Ba1 Mn2 O5 Y1 (P4/mmm), +2.4% [001] uniaxial strain; r²SCAN (remark: not the ground state); density of states within about 0.2 eV of the Fermi energy 0.146 states/eV per atom; spin polarization around the Fermi energy 43.40 %; maximum local spin moment 3.957 μ_B [measured: unstrained Ba1 Mn2 O5 Y1 (P4/nmm): ordered moment = 3.91 μB (for Mn, powder neutron diffraction)]